First-principles data

1. Mg2ZnCdTe4 (Pm), under biaxial strain of +1.2% in the (001) plane: r2SCAN cell volume per atom 33.2 Å^3/atom
2. Sc2SiGeO7 (Cm): AK13 calculated VBM–CBM gap 5.04 eV
3. SrSn2 (P-3m1): r2SCAN (remark: without LO-TO splitting) highest optical phonon frequency at Γ 161 1/cm
4. KNaIn2Si2 (P4mm): r2SCAN D_calc 3.604 g/cc, average nearest-neighbor distance ⟨dNN⟩ 2.988 Å, a 4.505 Å, c lattice constant 7.896 Å, In-site bond length averaged over the 4 nearest neighbours 2.802 Å
5. MoPd3 (Pmmn): HISS cell volume per atom 14.6 Å^3/atom
6. Ga4AlSb5 (I-4): mBJ harmonic mean of the directional hole effective masses 0.133 m_e
7. CdAlPSe (R3m), on the lattice of ZnAlPSe: PBEsol softest optical mode frequency at q = 0 (negative if unstable) 28.76 1/cm
8. RuPt (Pm-3m): mBEEF electronic DOS in a window of about ±0.2 eV centered on the Fermi energy 1.345 states/eV per atom, mean carrier speed at the Fermi energy 4.238 10⁵ m/s
9. MgHg2Te3 (I-4m2): r2SCAN (remark: without LO-TO splitting) highest optical phonon frequency at Γ 255 1/cm
10. Ir2PtNi (I-4m2), under biaxial strain of +1.5% in the (001) plane: HSE06 (remark: without LO-TO splitting) highest optical phonon frequency at Γ 233 1/cm
11. BeInAlSe3S (P1): PBEsol ΔHf -0.75 eV per atom
12. K2MnH5 (P4/mmm): HISS (remark: not the ground state) net magnetic moment μ 0.00 μB per atom
13. Ba3SrZnAu (Pmm2): MACE-MPA-0 (machine-learned potential) cell volume per atom 43.7 Å^3/atom
14. rutile TiO2 (P4_2/mnm): HSE06 calculated VBM–CBM gap 3.42 eV [experiment: band gap 3.03 eV (rutile)]
15. zinc-blende CdSe (F-43m), uniaxial [111] strain of -1.6%: PBEsol (remark: without LO-TO splitting) highest optical phonon frequency at Γ 170 1/cm [experiment: unstrained CdSe (zincblende, F-43m): zone-centre TO phonon 169 cm⁻¹ (300 K)]
16. GaAl3As4 (P-43m): GFN1-xTB (tight binding) cell volume per atom 22.2 Å^3/atom
17. Pt2AgAu (P2/m): PBEsol (remark: without LO-TO splitting) highest optical phonon frequency at Γ 204 1/cm
18. Zr2Cu4ZnAl (P-3m1): HSE06 cell volume per atom 15.4 Å^3/atom
19. Zr3TaSi4 (Pm): r2SCAN ΔHf -0.84 eV per atom
20. ZnGa2SnAs4 (I-42m): PET-OMat-S (machine-learned potential) elastic modulus C44 40.32 GPa, νH 0.260, polycrystalline longitudinal sound velocity 4.334 km s⁻¹, polycrystalline transverse sound velocity 2.470 km s⁻¹, elastic-constant Debye temperature TD 279.2 K
21. LaThN2I (P2_1/m): HSE06 cell volume per atom 26.0 Å^3/atom
22. MgLaAg2 (R-3m): PET-OMAD-S (machine-learned potential) elastic modulus C44 20.33 GPa, νH 0.345, polycrystalline longitudinal sound velocity 3.396 km s⁻¹, polycrystalline transverse sound velocity 1.651 km s⁻¹, elastic-constant Debye temperature TD 192.4 K
23. La3Ge (Pm-3m): HSE06 (remark: doubtful: it includes the strain energy of another functional's geometry) ΔHf -0.39 eV per atom
24. CuAl2-type FeGe2, under biaxial strain of +1.6% in the (110) plane: r2SCAN electronic DOS in a window of about ±0.2 eV centered on the Fermi energy 0.380 states/eV per atom, spin polarization ratio near the Fermi energy -4.84 %, largest local spin magnetic moment μ_spin 2.142 μB, total energy per atom referenced to zero strain 5.030 meV/atom, mean in-plane stress σ∥ (positive = tensile) 3.623 GPa [experiment: unstrained FeGe2 (I4/mcm): ordered moment 1.2 μB (for Fe)]